Calculated properties

| compound | space group | case | observed | functional | remark | result |
|---|---|---|---|---|---|---|
| DyMgSrSbO<sub>6</sub> | #216 | - | - | DFT-PBE | - | cell volume per atom 14 Å3/atom |
| Ti<sub>2</sub>SnSr<sub>3</sub>O<sub>9</sub> | #65 | - | - | DFT-PBEsol | - | enthalpy of formation -2.9 eV atom⁻¹ |
| Zn<sub>3</sub>Gd | #47 | - | - | DFT-PBE | not the ground state | average DOS within approximately ±0.2 eV of the Fermi level 0.821 states/eV per atom; mean Fermi speed 4.244 10⁵ m/s; spin polarization near the Fermi level -14.07 %; highest spin magnetic moment among all atomic sites 6.969 Bohr magnetons |
| HfTa2NbO8 | Imm2 | -2% uniaxial strain along [010] | - | MACE-MPA-0 (machine-learned potential) | - | ΔE vs. the undeformed cell 4.390 meV atom⁻¹; uniaxial stress (+ tensile, − compressive) -5.481 GPa |
| Ga<sub>2</sub>InAs<sub>3</sub> | #44 | under biaxial strain of +1% in the (010) plane, other dimensions fixed | - | DFT-PBEsol | - | mean nearest-neighbour distance 2.490 Å; shortest As nearest-neighbour distance 2.462 Å; distance from arsenic to the furthest atom in its first coordination sphere 2.646 Å |
| Zr<sub>2</sub>NbScF<sub>6</sub> | #38 | - | - | rVV10 | - | enthalpy of formation -2.6 eV atom⁻¹ |
| Mg4Se3S5 | P1 | - | - | MACE-MPA-0 (machine-learned potential) | - | enthalpy of formation -0.8 eV atom⁻¹ |
| BaPbSn2O6 | P4/mmm | +1.2% shear strain between [100] and [001] | - | DFT-PBEsol | - | electron effective mass 0.22 m_0 |
| In<sub>5</sub>N<sub>2</sub>Sb<sub>3</sub> | #119 | - | - | SevenNet-0 (machine-learned potential) | doubtful: it relaxed to a cell whose proportions differ from the given one's by over 8%; without LO-TO splitting | top zone-centre optical mode 360 cm⁻¹ |
| GaInAsSb | #25 | - | - | DFT-PBE | without LO-TO splitting | top zone-centre optical mode 236 cm⁻¹ |
| ordered In<sub>0.25</sub>Ga<sub>0.75</sub>As | #38 | +1.5% (001) biaxial strain | In0.25Ga0.75As (alloy, F-43m): band gap 1.18 eV (film, strained on GaAs, optical measurement) | B3PW91 | - | theoretical E<sub>g</sub>^dir 0.857 eV |
| ordered Ge<sub>0.5</sub>Si<sub>0.5</sub>O<sub>2</sub> | #65 | under uniaxial strain of +1.2% in the [001] direction | - | PBEsol+D3(BJ) | - | theoretical VBM–CBM gap 2.8 eV |
| Cd<sub>5</sub>MgS<sub>3</sub>Te<sub>3</sub> | #6 | +3.6% (001) biaxial strain | - | PET-OMat-S (machine-learned potential) | - | ΔE vs. the undeformed cell 18.02 meV atom⁻¹; ⟨σ<sub>∥</sub>⟩ (tension positive) 2.526 GPa |
| theta-Ga<sub>2</sub>Cu | - | - | - | DFT-PBEsol | - | average DOS within approximately ±0.2 eV of the Fermi level 0.256 states/eV per atom; mean Fermi speed 10.94 10⁵ m/s |
| ZrPtS2Se2 | - | sheet | - | HSE06@PBE | doubtful | ionisation energy 6.1 eV |
| Bi<sub>2</sub>As<sub>2</sub>SeS<sub>3</sub>Te<sub>2</sub> | - | 2D form | - | DFT-PBE | doubtful | electron affinity χ 4.9 eV |
| Ni<sub>2</sub>PI | #8 | +3.6% (001) biaxial strain | - | DFT-PBE | - | cell volume per atom 19 Å3/atom |
| famatinite-type Cu<sub>3</sub>SbSe<sub>4</sub> | - | +2% (001) biaxial strain | - | DFT-PBE | - | average DOS within approximately ±0.2 eV of the Fermi level 0.458 states/eV per atom; ΔE vs. the undeformed cell 3.085 meV atom⁻¹; ⟨σ<sub>∥</sub>⟩ (tension positive) 0.975 GPa |
| CsVBr3 | P63/mmc | +4.5% biaxial strain in the (10-10) plane, other dimensions held | - | DFT-PBEsol | not the ground state | mean nearest-neighbour distance 2.846 Å; shortest Cs nearest-neighbour distance 3.743 Å; distance from cesium to the furthest atom in its first coordination sphere 4.124 Å |
| AlGaInP<sub>3</sub> | #156 | - | - | RPBE | - | electron effective mass 0.11 m_0 |
| Lu<sub>2</sub>SbBi | #166 | - | - | revPBE+D3(BJ) | - | average DOS within approximately ±0.2 eV of the Fermi level 0.152 states/eV per atom; mean Fermi speed 7.573 10⁵ m/s |
| ordered Hf<sub>0.5</sub>Zr<sub>0.5</sub>O<sub>2</sub> | #7 | -0.5% (001) biaxial strain | - | DFT-PBEsol | doubtful | electron effective mass 2.01 m_0 |
| VN | #194 | - | VN (Fm-3m): volume 8.77 Å³/atom (diffraction) | DFT-PBE | - | cell volume per atom 9 Å3/atom |
| Mn2Ta2O7 | Fd-3m | - | - | HSEsol | not the ground state | magnetic moment 0.9 μ_B/atom |